DFT results

Within WC, orthorhombic TiW (Cmmm) is found to have a density of electronic states g(E) within roughly 0.2 eV on either side of the Fermi level of 1.403 states/eV per atom and a mean Fermi velocity ⟨vF⟩ of 3.991 10⁵ m/s.
Within PET-MAD-S 1.6 (machine-learned potential), alpha-Al2O3 (R-3c) is found to have an isotropic shear modulus μ (Hill approximation) of 157.2 GPa, a Hill-averaged Young's modulus of 386.7 GPa, a single-crystal elastic constant C11 of 474.0 GPa, a single-crystal elastic constant C12 of 150.4 GPa, a single-crystal elastic constant C13 of 106.2 GPa and a single-crystal elastic constant C33 of 475.2 GPa. When it is measured, the shear modulus is 163.2 GPa (295 K, Voigt-Reuss-Hill average of measured elastic constants), the Young's modulus is 390 GPa (99.5% Al2O3 ceramic), the C11 is 496.5 GPa (corundum), the C12 is 160 GPa (sapphire (corundum), 298 K), the C13 is 111 GPa (trigonal, single crystal, 298 K, adiabatic) and the C33 is 498 GPa (corundum, single crystal, 293 K, ultrasonic).